Calculated properties

- NaCrSe2 (space group R-3m): MACE-MPA-0 (machine-learned potential) average volume per atom 21.3 Å³ per atom [experiment: volume = 20.34 Å³/atom (4 K, diffraction)]
- BaSrZrPbO6 (space group Pmmm): GGA-PBEsol average volume per atom 14.9 Å³ per atom
- MgCd2Zn3O6 (space group P3m1): GGA-PBE average volume per atom 13.8 Å³ per atom
- ThPt2Ge2 (space group P4/nmm), (001) in-plane biaxial strain of -1%: r²SCAN average volume per atom 18.9 Å³ per atom
- TiRuTe (space group F-43m), (111) in-plane biaxial strain of +4.5%: GGA-PBEsol average volume per atom 19.5 Å³ per atom
- TiWNiCu (space group P4mm): RPBE average volume per atom 14.1 Å³ per atom
- CoPd3Si4 (space group Pm), at a pressure of 8 GPa: PET-OMat-S (machine-learned potential) average volume per atom 13.5 Å³ per atom
- TiV2NbSi8 (space group Pmm2): GGA-PBE average volume per atom 13.9 Å³ per atom